We ran GGA-PBEsol on the (103) surface of ThCr2Ge2 (I4/mmm) and found that its work function Φ is 4.17 eV.
We ran PBEsol+DMFT at 600 K with a fixed double counting, paramagnetic on Y2V3Ni (C2, #5) (double counting: fixed, bands: pbesol, kelvin: 600) and found that its calculated paramagnetic-phase band gap from dynamical mean-field theory is 0.0 eV, its DMFT mass renormalization is 1.80, its Sommerfeld coefficient γ per formula unit from DMFT is 42.7 mJ/(mol K²), its maximum single-axis long-lived local moment of the paramagnetic phase from DMFT is 1.10 Bohr magnetons and its maximum root-mean-square z component of the instantaneous local moment in DMFT is 2.27 Bohr magnetons.
We ran r2SCAN+rVV10 on YCrNbO7 (P-1) and found that its calculated minimum vertical gap between the valence and conduction bands is 2.87 eV.
We ran r2SCAN+rVV10 on Mg3O2(SeO3) (P21/c) and found that its E_form is -2.29 eV per atom.
We ran r²SCAN on Cu2ZnAs2S3 (Amm2, #38) and found that its E_form is -0.33 eV per atom.
When YScO2(O2) (P2/c) is calculated with r²SCAN, the mass density is 4.69 g/cm³, the energy relative to competing phases is 52 meV atom⁻¹ and the cohesive energy per atom is 6.43 eV per atom.
We ran r2SCAN+rVV10 on BiMoSbSe5 (P1) and found that its calculated band gap is 0.62 eV.
We ran r²SCAN on the (105) surface of Os3CuAl6 (P4/mmm, #123) and found that its work function Φ is 4.65 eV.
When LiBa3Sc2InAs2O5 (I-4m2, #119) is calculated with PBEsol-1/2, the PBEsol energy gap with the DFT-1/2 self-energy correction is 1.92 eV.
We ran r2SCAN+U on Li2NiGeO4 (Imma) and found that its G-modulus is 96 GPa and its Young's modulus is 237 GPa.
We ran r²SCAN on Ti2MnFeRuCu (P4/nmm) and found that its V/N is 13.5 A^3/atom.
We ran r²SCAN on Ba2SmMgN3 (Cm, #8) and found that its E_form is -0.92 eV per atom.
We ran r2SCAN+rVV10 on TiP3N6 (Pca21) and found that its maximum local moment m_max is 0.67 Bohr magnetons, its Js is 0.00 T and its magnetic energy difference ΔE = E_other − EFM (lowest-energy other order) is -1 meV per magnetic atom.
When NaCr5C9Se8 (C2/m, #12) is calculated with GGA-PBEsol, the mass density is 4.33 g/cm³, the energy relative to competing phases is 36 meV atom⁻¹ and the DOS at the Fermi level is 0.06 per eV per atom.
We ran r²SCAN on SrZnSn (P63/mmc) and found that its mass density is 5.33 g/cm³, its energy relative to competing phases is -47 meV atom⁻¹, its cohesive energy per atom is 2.78 eV per atom and its DOS at the Fermi level is 0.13 per eV per atom.
When Rh3Be2As (P-3m1, #164) is calculated with r²SCAN, the E_form is -0.55 eV per atom.
We ran r²SCAN on V3PdSb4 (Cmcm, #63) and found that its net spin moment is 0.00 μ_B/atom.
When the (001) surface of CuS2 (P-421m) is calculated with r2SCAN+rVV10, the work function Φ is 5.14 eV.
In experiments on CrB2 (P6/mmm), the volume is 7.82 Å³/atom (diffraction). When chromium diboride (CrB2) (R-3m, #166) is calculated with r²SCAN, the V/N is 7.8 A^3/atom.
We ran r²SCAN on K8MnGa7O16(OH)4 (P1) and found that its V/N is 14.4 A^3/atom.
We ran r2SCAN+DMFT at 600 K with a fixed double counting, paramagnetic on MoCrB4 (P3m1) (double counting: fixed, bands: r2scan, kelvin: 600) and found that its calculated paramagnetic-phase band gap from dynamical mean-field theory is 0.0 eV, its DMFT mass renormalization is 1.40, its Sommerfeld coefficient γ per formula unit from DMFT is 9.4 mJ/(mol K²), its maximum single-axis long-lived local moment of the paramagnetic phase from DMFT is 0.73 Bohr magnetons and its maximum root-mean-square z component of the instantaneous local moment in DMFT is 2.06 Bohr magnetons.
When Si3B4 (P-1, #2) is calculated with r²SCAN, the mass density is 2.34 g/cm³, the energy relative to competing phases is 107 meV atom⁻¹, the cohesive energy per atom is 5.46 eV per atom and the DOS at the Fermi level is 0.18 per eV per atom.
When Ru2O3(SO4) (P-1, #2) is calculated with r2SCAN+rVV10, the net spin moment is 0.00 μ_B/atom.
We ran r²SCAN on TaNb4Mn4P4 (I4/m, #87) and found that its mass density is 8.32 g/cm³, its energy relative to competing phases is 15 meV atom⁻¹, its cohesive energy per atom is 5.42 eV per atom and its DOS at the Fermi level is 0.51 per eV per atom.